SrCoPdO$_{6}$ (P$\bar{3}$1m) by HSE → net spin moment 0.11 Bohr magnetons per atom
Mn$_{2}$Pd$_{4}$InBi (R$\bar{3}$m) by HSE → net spin moment 1.18 Bohr magnetons per atom
SnIrF6 (R-3), on the lattice of PbIrF6 by HSE → net spin moment 0.12 Bohr magnetons per atom
PuGaSn (P6/mmm) by AM05 → net spin moment 1.86 Bohr magnetons per atom
CoTaMo$_{4}$ (Cmmm) by AM05 → net spin moment 0.30 Bohr magnetons per atom
L21 TaCo$_{2}$Al by MVS → net spin moment 0.50 Bohr magnetons per atom; vs lab value: saturation moment per atom = 0.375 μB (L2_1)
L21 FeCo$_{2}$Ge, biaxial ε$_{∥}$ = -1%, (110) plane by SOGGA → net spin moment 1.33 Bohr magnetons per atom; vs lab value: unstrained FeCo2Ge (full-Heusler, Fm-3m): saturation moment per atom = 1.385 μB
Ba$_{2}$MnMoO$_{6}$ (Fm$\bar{3}$m) by MS0 (remark: doubtful) → net spin moment 0.16 Bohr magnetons per atom
Co$_{2}$PtNi (P4/mmm) by r2SCAN+rVV10 → net spin moment 1.27 Bohr magnetons per atom
MnPt$_{2}$Al (Cmmm), biaxial ε$_{∥}$ = +1%, (010) plane by HSE (remark: not the ground state) → net spin moment 1.15 Bohr magnetons per atom
Ba$_{4}$CuO$_{5}$ (I4/m) by BEEF-vdW → net spin moment 0.10 Bohr magnetons per atom
Pt$_{4}$Ni$_{3}$ (R3), alternating spin-up and spin-down (0001) planes by r²SCAN → net spin moment 0.00 Bohr magnetons per atom
Fe4Ni2ZnGa (P-4m2) by r²SCAN → net spin moment 1.33 Bohr magnetons per atom
BaSrCrSnO6 (F-43m), -1.5% biaxial strain in the (001) plane by HSE → net spin moment 0.20 Bohr magnetons per atom
Fe$_{5}$Co$_{2}$Ni (R3m) by HSEsol → net spin moment 2.47 Bohr magnetons per atom
FeBi$_{2}$PbO$_{6}$ (R3), R3 configuration, 100% heteroatomic pairs by optPBE-vdW → net spin moment 0.40 Bohr magnetons per atom